Computed values

Q: What does hybrid DFT (HSE06) give for layered perovskite K2SrTa2O7?
A: The volume per atom is 14 Å^3/atom.
When K2SrTa2O7 (I4/mmm) is measured, the volume is 14.42 Å³/atom (diffraction).

Task: estimate the DFT (r2SCAN) result for Y11Ni4Al9 in Cmmm.
Answer: E_form -0.5 eV/atom

Task: estimate the hybrid DFT (HSE06) result for PdCrF6 in P-1.
Answer: phonon mean-free-path at a normalised accumulated thermal conductivity of 0.5 at 300 K (Peierls–Boltzmann equation, HSE06) 28.0 nm and 4-phonon scattering normalised by total scattering for heat-transporting modes at 300 K (phonon Boltzmann equation, HSE06 hybrid DFT) 6.5 %

Q: What does DFT (r2SCAN) give for a (100) slab of CaZnBi2 in P4/nmm?
A: The γ_surf is 0.4 J m-2.

Q: What does PBEsol, for the best-conducting or the mean polarisation give for HfNbN in P4/nmm (wavelength: 555, thickness: 200) (remark: above a zero of ε1 at 2.57 eV that is too damped to count)?
A: The first plasmon energy E_p (best-conducting or mean polarisation) is 12.49 eV.

Q: What does DFT (PBEsol) give for Heusler ScNi2In?
A: The shear modulus G is 60 GPa and the modulus of elasticity is 156 GPa.

Task: estimate the DFT (r2SCAN) result for a (151) slab of FeSiB in Cmcm.
Answer: γ_surf 1.0 J m-2

Task: estimate the r²SCAN+rVV10 result for InSb3Te6 in P2_1/m.
Answer: net magnetic moment μ 0.0 μB/atom

Q: What does DFT (r2SCAN) give for BaCd(CO3)2 in R-3?
A: The E_form is -1.9 eV/atom.

Q: What does AMSET (on r²SCAN's bands) give for Hf2O(PO4)2 in Cmce (wavelength: 248, thickness: 2000, diameter: 80, bias: 5, gap: HSE06, bands: semilocal)?
A: The μ_e in the photodiode is 6.7 cm² V⁻¹ s⁻¹ and the hole drift mobility in the photodiode is 3.5 cm² V⁻¹ s⁻¹.

Q: What does anisotropic Eliashberg theory in PBEsol give for Mo3B2 in P4/mbm?
A: The superconducting transition temperature from anisotropic Eliashberg theory is 5.0 K.

Task: estimate the PBE0 result for X2-Sc2SiO5 in C2/c.
Answer: optical dielectric constant 3.37, frequency of the lowest-lying optic mode at the zone centre 122 cm^-1 and ω_max(Γ) with LO–TO splitting 1057 cm^-1

Q: What does hybrid DFT (HSE06) give for BaSeF in Cmce?
A: The theoretical bandgap is 2.0 eV.

Task: estimate the DFT (r2SCAN) result for a (11-23) slab of YPd2In in P6_3/mmc.
Answer: γ_surf 1.4 J m-2

Task: estimate the r²SCAN+D4 result for Li2SiSe3 in Cmc2_1.
Answer: shear modulus G 15 GPa and modulus of elasticity 39 GPa

Q: What does DFT (r2SCAN) give for a (31-1) slab of Cr3Rh7 in C2/m?
A: The γ_surf is 2.5 J m-2.

Q: What does hybrid DFT (HSE06) give for spinel MgRh2O4 (temperature: 300)?
A: The highest principal lattice thermal conductivity at 300 K from the Peierls–Boltzmann equation with the HSE06 hybrid functional is 71.54 W/mK, the directionally averaged lattice thermal conductivity κ_L of the isotopically pure crystal at 300 K from the HSE06 phonon BTE is 71.87 W/mK, the 4-phonon scattering normalised by total scattering for heat-transporting modes at 300 K (phonon Boltzmann equation, HSE06 hybrid DFT) is 2.6 %, the phonon mean-free-path at a normalised accumulated thermal conductivity of 0.5 at 300 K (Peierls–Boltzmann equation, HSE06) is 265.9 nm, the BTE-calculated a-axis lattice thermal conductivity κ_L at T = 300 K at the HSE06 level is 71.54 W/mK and the κ_lat along the b axis at 300 K from the phonon Boltzmann equation in HSE06 is 71.54 W/mK.

Q: What does DFT (r2SCAN) give for a (01-1) slab of Pd4Cu5Sb in P-1?
A: The work function φ is 4.5 eV.

Q: What does DFT (r2SCAN) give for a (310) slab of A15 Nb3Te?
A: The γ_surf is 1.9 J m-2.

Q: What does DFT (r2SCAN) give for a (021) slab of Mg2Nb2O7 in C2/m?
A: The γ_surf is 0.8 J m-2.

Q: What does r²SCAN+rVV10 give for orthorhombic Sm(CO3)(OH) in P2_12_12_1 (remark: 4f moments left out)?
A: The net magnetic moment μ is 0.0 μB/atom.

Task: estimate the DFT (r2SCAN) result for SrAu5Cd in I-4m2 (without spin polarization).
Answer: E_form -0.5 eV/atom

Q: What does hybrid DFT (HSE06) give for SrTa2N4 in Cmcm?
A: The theoretical bandgap is 1.1 eV.

Task: estimate the the Boltzmann equation for a metal (on r²SCAN's electron-phonon coupling, with PBEsol's spin-orbit correction) result for HfZr5Si4 in P4/m.
Answer: conduction-electron mean free path at 300 K calculated with r2SCAN plus any correction for spin-orbit interaction 4.5 nm, intrinsic (phonon-limited) resistivity ρ_e-ph at T = 300 K (r²SCAN plus SOC correction, if any) 37.25 μΩ cm, electrical resistivity of a square nanowire 8 nm wide at 300 K (r2SCAN, with any SOC correction) 44.5 μΩ cm, electron Drude lifetime τ_D at T = 300 K from r2SCAN, with spin–orbit correction if any 11.6 fs, ratio of worst-direction to best-direction resistivity in r2SCAN, after any SOC correction 1.31 and r2SCAN electron-phonon resistivity at 300 K in the lowest-resistivity direction, including any SOC correction 31.34 μΩ cm

Q: What does phonons at Γ and the response to a field (r²SCAN) give for SrW2O6 in C2/m?
A: The relative permittivity ε_r (static, AMSET input) is 13.1 and the effective energy of the polar optical phonons is 48 meV.

Task: estimate the r²SCAN+rVV10 result for InSn2S4 in Cmmm.
Answer: spin polarization of the current (negative for minority spin) 0.00 %, √⟨v_F²⟩ 7.31 10⁵ m/s, lowest intraband plasma frequency over all polarization directions 3.63 eV, ρλ 25.6 10⁻¹⁶ Ω m², minimum ρλ over the transport axes 21.5 10⁻¹⁶ Ω m² and ρ × λ (worst-case axis) 28.5 10⁻¹⁶ Ω m²

Q: What does AMSET without the carriers' screening of phonons (r²SCAN's bands fitted to HSE06's, with spin-orbit coupling) give for In5P3S3 in Cm (temperature: 900, bands: hse06, carriers: electrons, doping: 19)?
A: The AMSET thermopower at n = 10¹⁹ cm⁻³ and T = 900 K is -213 μV/K, the maximum n-type power factor at 900 K (AMSET) is 5.5 μW/(cm K²), the AMSET power factor at 900 K and optimal electron doping along the most favourable axis is 6.1 μW/(cm K²), the best-to-worst-axis S²σ ratio at 900 K from AMSET, at the electron concentration that maximizes the best-axis S²σ is 1.2 and the zT_max (n-type, 900 K, assumed κ_lat) is 0.38.

Task: estimate the the Boltzmann equation for a metal (r²SCAN, scaled by Ziman's formula, with PBEsol's spin-orbit correction) result for LaHfRh in P4/nmm.
Answer: phonon-limited resistivity at 77 K from the Ziman formula (r2SCAN, including any spin-orbit correction) 8.53 μΩ cm

Q: What does DFT (r2SCAN) give for KMgBO3 in P213?
A: The bulk modulus B is 62 GPa.

Q: What does DFT (r2SCAN) give for BaSrTa2O7 in Immm?
A: The shear modulus G is 76 GPa and the modulus of elasticity is 191 GPa.

Task: estimate the hybrid DFT (HSE06) result for Cu2CdGeTeS3 in C2.
Answer: theoretical smallest direct gap 1.38 eV, ρ_calc 5.04 g/cm³ and E_compound − E_competing phases 27 meV atom⁻¹

Task: estimate the DFT (r2SCAN) result for CaSnN2 in Pna2_1.
Answer: net magnetic moment μ 0.0 μB/atom